{"compound": "(010)-oriented Ta5Rh surface", "space_group": "Cmmm, no. 65", "system": "t_film = 6.8 Å", "method": "GGA-PBEsol", "theoretical E_gap [eV]": 0.00}
{"compound": "Ba2Mg3Al", "space_group": "R-3m, no. 166", "system": "substitutional Pb impurity at the Al site (Pb(Al)), substitution level 1/4", "method": "r²SCAN", "electronic density of states near the Fermi level (within about 0.4 eV) [states/eV per atom]": 0.744}
{"compound": "HfPtNiIn", "space_group": "F-43m, no. 216", "method": "MACE-MPA-0 (machine-learned potential)", "Hill shear modulus [GPa]": 30.97, "E_Hill [GPa]": 87.19, "second-order elastic constant C11 [GPa]": 167.5, "second-order elastic constant C12 [GPa]": 151.9, "second-order elastic constant C44 [GPa]": 70.21, "Poisson's ratio νH in the Hill approximation": 0.407}
{"compound": "Hf4InSn", "space_group": "P4/mcc", "system": "(101) surface, 4.3 Å film", "method": "HSE", "theoretical E_gap [eV]": 0.00}
{"compound": "Ag8In2Sn", "space_group": "P-1, no. 2", "system": "neutral In vacancy defect (Vac(In)), 33 atoms/cell", "method": "r²SCAN", "mean outward relaxation of the nearest neighbours around the defect [Å]": -0.064, "maximum host-atom displacement [Å]": 0.125}
{"compound": "ZrNiInSe3", "space_group": "Cmcm, no. 63", "system": "neutral Ni antisite on the Zr site (Ni(Zr)), 36-atom supercell, referenced to the pure elements", "method": "GGA-PBEsol", "E_f [eV]": 4.20}
{"compound": "RbK2LaI6", "space_group": "R3, no. 146", "system": "neutral La antisite on the K site (La(K)) (site 2 of 2), 30 atoms/cell", "method": "MS1", "theoretical largest gap near EF [eV]": 3.336, "theoretical highest occupied to lowest unoccupied eigenvalue gap [eV]": 0.259}
{"compound": "(100)-oriented ScPd6Ga2 surface", "space_group": "C2/m, no. 12", "system": "t_film = 7.6 Å", "method": "GGA-PBEsol", "electronic density of states near the Fermi level (within about 0.2 eV) [states/eV per atom]": 0.522}
{"compound": "Ba2GaSn6", "space_group": "Fm-3m", "system": "(110) surface, 14.4 Å film", "method": "GGA-PBEsol", "electronic density of states near the Fermi level (within about 0.2 eV) [states/eV per atom]": 0.441}
{"compound": "CdIn2Se4", "space_group": "Fmm2, no. 42", "system": "substitutional Sn impurity at the In site (Sn(In)) (site 2 of 2), substitution level 1/8", "method": "HSE", "remark": "doubtful: it includes the strain energy of another functional's geometry", "ΔE_sub [eV]": 1.51}
{"compound": "beta-CuAlCl4", "system": "substitutional Te impurity at the Cl site (Te(Cl)) (site 1 of 4), substitution level 1/16", "method": "r²SCAN", "theoretical largest gap near EF [eV]": 2.563, "theoretical highest occupied to lowest unoccupied eigenvalue gap [eV]": 0.436, "observed": "undoped CuAlCl4 (P-42c): optical gap 4.39 eV (powder, diffuse reflectance)"}
{"compound": "hexagonal BaFeO3", "system": "substitutional La impurity at the Ba site (La(Ba)) (site 2 of 2), substitution level 1/6", "method": "r²SCAN", "ΔE_sub [eV]": -2.06}
{"compound": "Cu2ZnGeTeSe3", "space_group": "P1, no. 1", "method": "GGA-PBEsol", "volume per atom [A^3/atom]": 22.7}
{"compound": "Nb3Te", "space_group": "Pm-3n, no. 223", "system": "substitutional Al impurity at the Nb site (Al(Nb)), substitution level 1/24", "method": "r²SCAN", "electronic density of states near the Fermi level (within about 0.4 eV) [states/eV per atom]": 0.523}
{"compound": "ordered Ba0.25Ca0.75ZnSn", "space_group": "C2/m, no. 12", "method": "PET-OMat-S (machine-learned potential)", "Hill shear modulus [GPa]": 27.46, "E_Hill [GPa]": 66.61, "highest phonon frequency at q = 0 for the cell used in the calculation [1/cm]": 193.9, "Poisson's ratio νH in the Hill approximation": 0.213, "aggregate compressional wave velocity VP [km/s]": 3.831, "polycrystalline transverse sound velocity [km/s]": 2.314}
{"compound": "Nb2W4Mo3", "space_group": "P-3m1, no. 164", "system": "neutral Nb antisite on the Mo site (Nb(Mo)) (next to 8 W), 36-atom supercell, referenced to the pure elements", "method": "PET-MAD-S 1.6 (machine-learned potential)", "E_f [eV]": -0.05}
{"compound": "ZrI4", "space_group": "C2/c, no. 15", "system": "neutral Zr vacancy defect (Vac(Zr)), 40-atom supercell, Zr-rich conditions", "method": "DFT-LDA", "remark": "doubtful: it includes the strain energy of another functional's geometry", "E_f [eV]": 5.69}
{"compound": "ordered Mg0.5Zn0.5Te", "space_group": "Pna2_1, no. 33", "method": "PET-OMat-S+D3(BJ) (machine-learned potential)", "formation enthalpy [eV atom⁻¹]": -0.58}
{"compound": "Rb2MnCl6", "space_group": "Fm-3m", "system": "I substituting for Cl, 1 in 24", "method": "r²SCAN", "theoretical largest gap near EF [eV]": 0.756, "theoretical highest occupied to lowest unoccupied eigenvalue gap [eV]": 0.756}
{"compound": "BaNi3", "space_group": "P6_3/mmc, no. 194", "system": "substitutional Y impurity at the Ba site (Y(Ba)), substitution level 1/8", "method": "r²SCAN", "lattice parameter a [Å]": 4.079, "c [Å]": 10.41, "average distance from the dopant site to its 2 nearest neighbors [Å]": 2.612, "ΔV/V (per-atom volumes) [%]": -2.338}
{"compound": "IrPdNi2Si2", "space_group": "P4mm, no. 99", "system": "neutral Ni vacancy defect (Vac(Ni)), 24-atom supercell, referenced to the pure elements", "method": "HSE", "remark": "doubtful: it includes the strain energy of another functional's geometry", "E_f [eV]": 1.38}
{"compound": "Ti2MnSe6", "space_group": "C2/m, no. 12", "method": "TASK", "net spin moment [μB per atom]": 0.34}
{"compound": "(001)-oriented Fe3Pt2Pd surface", "space_group": "P2/m, no. 10", "system": "t_film = 13.0 Å", "method": "EAM (force field)", "E_surf [J/m2]": 2.59}
{"compound": "IrPdNi4Ge4Si2", "space_group": "I4mm", "method": "vdW-DF-cx", "electronic density of states near the Fermi level (within about 0.4 eV) [states/eV per atom]": 0.488, "mixing energy relative to PdNi2Ge2Si and IrNi2Ge2Si in the P4mm structure [meV/atom]": -3.803}
{"compound": "(100)-oriented Rb2PdH4 surface", "space_group": "I4/mmm, no. 139", "system": "t_film = 9.0 Å", "method": "GW (G₀W₀@r2SCAN)", "theoretical E_gap [eV]": 5.07}
{"compound": "Bi3SbS2Se4", "space_group": "Pm, no. 6", "method": "r2SCAN+D3(BJ)", "B0 [GPa]": 32}
{"compound": "Zr6VSb2", "space_group": "P31m", "system": "Si substituting for Sb, 1 in 6", "method": "HSE03", "electronic density of states near the Fermi level (within about 0.4 eV) [states/eV per atom]": 0.691}
{"compound": "rhombohedral Bi", "space_group": "R-3m, no. 166", "system": "Sn at a substitutional site (Sn(Bi)), substitution level 1/32", "method": "r²SCAN", "lattice parameter a [Å]": 4.504, "c [Å]": 12.54, "average distance from the dopant site to its 6 nearest neighbors [Å]": 3.289, "ΔV/V (per-atom volumes) [%]": -0.151}
{"compound": "Mo3VSe8", "space_group": "Pmm2, no. 25", "system": "neutral Mo vacancy defect (Va(Mo)) (site 3 of 3), 24 atoms/cell", "method": "rVV10", "electronic density of states near the Fermi level (within about 0.4 eV) [states/eV per atom]": 0.693}
{"compound": "Mg2RhCoSb2", "space_group": "C2/c", "system": "Fe substituting for Rh, 1 in 4", "method": "r²SCAN", "electronic density of states near the Fermi level (within about 0.4 eV) [states/eV per atom]": 0.487, "spin polarisation in the vicinity of the Fermi level [%]": -10.97, "M_tot per cell [μ_B]": 6.982, "largest atomic spin magnetic moment [μ_B]": 2.434}
{"compound": "La2Pt3InSi4", "space_group": "P-4m2, no. 115", "method": "r²SCAN", "electronic density of states near the Fermi level (within about 0.4 eV) [states/eV per atom]": 0.298}
{"compound": "ordered Sn0.4Ge0.6Se0.2Te0.8", "space_group": "R3m, no. 160", "method": "r2SCAN+rVV10", "remark": "doubtful: it includes the strain energy of another functional's geometry", "formation enthalpy [eV atom⁻¹]": -0.17}